Benchmark for KC3H3O4N2·H2O (Pnnm)

### Volume
| source | value | notes |
|---|---|---|
| expt. | 10.72 Å³/atom | 296 K, diffraction |
| r²SCAN | 10.48 Å³/atom | calculated |
| r²SCAN+rVV10 | 9.93 Å³/atom | calculated |